1. orthorhombic HgCs₂Br in Cmcm: GGA-PBEsol (remark: doubtful) density of states within about 0.2 eV of the Fermi level 0.400 states/eV per atom
2. tetragonal SrB₂C₂ in I4/mcm: r²SCAN electron effective mass 0.89 m_e
3. cubic Ga₄Sb₃P in P4̄3m: PET-OMat-S (machine-learned potential) volume 27.6 Å³/atom
4. tetragonal AgCuLaGe₂ in I4̄m2: PET-OMat-S (machine-learned potential) bulk modulus 85 GPa
5. orthorhombic Ta₂AlScO₈ in Imm2: r²SCAN volume 11.1 Å³/atom
6. orthorhombic FeB in Cmcm, +4.5% [100]/[001] shear strain: r²SCAN (remark: without LO-TO splitting) highest zone-center phonon 826 cm-1
7. tetragonal GaAlP₂ in P4̄m2, superlattice with 4/4 periodicity: PET-OMat-S+D3(BJ) (machine-learned potential) mean lattice thermal conductivity at 300 K 42.12 W/(m K), lattice thermal conductivity across the c axis at 300 K 48.48 W/(m K), lattice thermal conductivity along the c axis at 300 K 29.41 W/(m K), mean lattice thermal conductivity at 300 K with a single isotope of each element 43.57 W/(m K)
8. rhombohedral Al₂In₂Sc₃N₇ in R3̄m: PBE0 computed smallest direct gap 3.035 eV, shear modulus (Hill average) 145.8 GPa, Young's modulus (Hill average) 359.2 GPa, elastic constant C11 433.4 GPa, elastic constant C12 136.3 GPa, elastic constant C13 96.73 GPa
9. NaNCO in R3m: r²SCAN volume 13.8 Å³/atom [lab value: volume 13.93 Å³/atom (diffraction)]
10. tetragonal NiFe₂W in P4/mmm, pressure: 2.5 GPa: WC magnetic moment 0.42 μB/atom
11. tetragonal ZnPd₆Hf in P4/mmm: HSE lowest optical phonon at the zone centre (negative if imaginary) 94.98 cm⁻¹
12. orthorhombic PdNb₂ in Fmmm, ε_biax = -1% in the (100) plane: r²SCAN (remark: without LO-TO splitting) highest zone-center phonon 236 cm-1
13. tetragonal PdMoNb in P4/nmm: CHGNet 0.3.0 (machine-learned potential) (remark: without LO-TO splitting) highest zone-center phonon 150 cm-1
14. TaAgPtPd in I-4m2: HISS volume 15.7 Å³/atom
15. orthorhombic BeHF in I2₁2₁2₁, ε_biax = -1% in the (100) plane: r²SCAN static dielectric constant 3.6
16. monoclinic WCaBa₂O₆ in C2/m, +1% uniaxial deformation along [001]: PET-OMat-S (machine-learned potential) volume 15.5 Å³/atom [lab value: unstrained WCaBa2O6 (I4/m): volume 14.76 Å³/atom (diffraction)]
17. tetragonal LaGe₂NbO₈ in I4̄m2: PET-OMat-S (machine-learned potential) bulk modulus 159 GPa
18. Au2CuAl in P4/mmm: GGA-PBEsol lowest optical phonon at the zone centre (negative if imaginary) 28.69 cm⁻¹
19. tetragonal ZnPtIrTa in I4̄m2: optB86b-vdW formation energy -0.58 eV/atom
20. tetragonal AgPdMg₂ in P4/mmm: GGA-PBEsol formation energy -0.48 eV/atom
21. RbIF in I4/mmm: HSE computed band gap 2.56 eV
22. LaYGa2 in P4/mmm: rMS-RPBEl formation energy -0.62 eV/atom
23. tetragonal NbCrBa₂SO₅ in I4mm: WC (remark: not the ground state) largest spin moment on one atom 2.660 μB
24. rhombohedral CuV₃Hf₂ in R3̄m: GGA-PBEsol volume 15.4 Å³/atom
25. PoGa2Se4 in I4/m: GGA-PBEsol volume 25.9 Å³/atom
26. cubic Cd₃CaF₈ in Pm3̄m: r²SCAN (remark: doubtful: two programs disagree under PBEsol) mean lattice thermal conductivity at 300 K 3.801 W/(m K), mean lattice thermal conductivity at 300 K with a single isotope of each element 3.810 W/(m K)
27. tetragonal Mo₅W₂Ta in I4/mmm: LDA+SOC density of states within about 0.2 eV of the Fermi level 0.508 states/eV per atom
28. orthorhombic SnCu₂S₃ in Imm2: BEEF-vdW density of states within about 0.2 eV of the Fermi level 0.083 states/eV per atom
29. cubic TiZn₆O₈ in Fm3̄m, +1.5% uniaxial deformation along [111]: rigid-ion Morse (force field) volume 10.0 Å³/atom
30. tetragonal Al₄InSb₅ in I4̄m2, ε_biax = -2.4% in the (001) plane: r2SCAN+D3(BJ)-ATM energy relative to the unstrained cell 9.529 meV/atom, mean in-plane stress, positive in tension -2.168 GPa
31. rhombohedral CuBa₂O₂F in R3̄m: LDA+U (remark: doubtful) hole mass (harmonic mean over directions) 3.279 m_e
32. monoclinic ZnCdMg₂Se₄ in Cm: r²SCAN formation energy -1.12 eV/atom